DFT results

Compound, Space group, System, measured, Method, Remark, Result
Ni2NbHf, No. 11, -, -, DFT-r2SCAN, -, cell volume per atom 15.2 A^3/atom
CrPdSe3, No. 143, -, -, r2SCAN+rVV10, -, cell volume per atom 20.1 A^3/atom
Al6Fe16GeO32, No. 1, -, -, DFT-r2SCAN, -, ρ 4.80 g/cc; energy relative to competing phases 66 meV/atom; E_coh per atom 5.51 eV/atom
MgCa2S3, No. 164, -, -, DFT-r2SCAN, -, heat of formation -2.18 eV/atom
Au2RuSe3, P-1, -, -, r2SCAN+rVV10, -, cell volume per atom 22.3 A^3/atom
ZrScO3, No. 155, (01-15)-oriented surface, -, DFT-r2SCAN, -, work function Φ 3.20 eV
Bi3GdO6, No. 166, -, -, r2SCAN+rVV10, -, heat of formation -1.79 eV/atom
SiSe, P2221, -, -, r2SCAN+rVV10, -, heat of formation -0.34 eV/atom
V2SF4, No. 129, -, -, r2SCAN+U, -, heat of formation -2.50 eV/atom
Zn2Co3AlS8, P-43m, -, -, DFT-r2SCAN, -, bulk modulus B 110 GPa
Fe3Nb5, No. 229, -, -, DFT-PBEsol, -, calculated Eg 0.00 eV
PaY2C2, No. 164, -, -, DFT-r2SCAN, -, maximum on-site magnetic moment 0.09 μ_B; Js 0.05 T; magnitude of the spin polarisation of the Fermi-level density of states 27 %
ZnFeO5P, No. 15, -, -, r2SCAN+U, -, heat of formation -2.08 eV/atom
PtRh3Mn4, No. 166, -, -, DFT-r2SCAN, -, ρ 10.52 g/cc; energy relative to competing phases -9 meV/atom; E_coh per atom 4.88 eV/atom; DOS at the Fermi level 0.31 per eV per atom
Be2As2O7, Cmmm, (110) surface, -, DFT-PBEsol, -, ionization energy 7.55 eV
Al2SiSe, No. 122, -, -, DFT-r2SCAN, -, ρ 2.85 g/cc; energy relative to competing phases 71 meV/atom; E_coh per atom 3.96 eV/atom
Ta3Si, Pnma, no spin, Ta3Si (P42/n): formation enthalpy = -154 kJ/mol (298 K), r2SCAN+rVV10, -, heat of formation -0.49 eV/atom
TaReOs, I4mm, -, -, DFT-r2SCAN, -, calculated Eg 0.00 eV
KNiO2, I-42d, -, -, DFT-r2SCAN, -, heat of formation -1.27 eV/atom
WSc, No. 129, -, -, DFT-r2SCAN, -, heat of formation 0.09 eV/atom
B6O, R-3m, -, "shear modulus = 206 GPa (polycrystal), Young's modulus = 484 GPa (polycrystal, 99% dense, pulse-echo ultrasound)", r2SCAN+rVV10, -, shear modulus 219 GPa; modulus of elasticity in tension 503 GPa
W2ZrO7, No. 7, -, -, r2SCAN+rVV10, -, cell volume per atom 11.8 A^3/atom
Zn5O4, No. 7, -, -, DFT-r2SCAN, -, cell volume per atom 12.2 A^3/atom
Sr2AsI, R-3m, -, -, the RPA on formation and cohesion (on r2SCAN's orbitals), from grey As, RPA formation energy -1.66 eV/atom
LiBH4, No. 113, -, "LiBH4 (orthorhombic, Pnma): density = 0.66 g/cm³", DFT-r2SCAN, -, ρ 0.70 g/cc; E_coh per atom 3.21 eV/atom
Pb3Se4, Pm-3m, -, -, r2SCAN+rVV10, -, cell volume per atom 29.5 A^3/atom
IrLi2Se6, No. 11, NM calculation, -, DFT-r2SCAN, -, ρ 5.30 g/cc; E_coh per atom 3.40 eV/atom
Mo2Cr2Te5, No. 12, -, -, r2SCAN+rVV10, -, cell volume per atom 23.5 A^3/atom
SnAuCu2, No. 59, -, -, DFT-PBEsol, -, net magnetization 0.00 μB per atom
ruthenarsenite (RuAs), -, -, -, r2SCAN+rVV10, -, cell volume per atom 15.1 A^3/atom
Ta2VBi, Pm, -, -, r2SCAN+rVV10, the magnetic order is undecided, maximum on-site magnetic moment 0.21 μ_B; Js 0.00 T; magnitude of the spin polarisation of the Fermi-level density of states 1 %; energy gain of the FM state over the most stable alternative spin configuration 1 meV per magnetic atom
AuRuV2, No. 139, -, -, DFT-r2SCAN, -, ρ 11.69 g/cc; E_coh per atom 4.90 eV/atom; DOS at the Fermi level 0.718 per eV per atom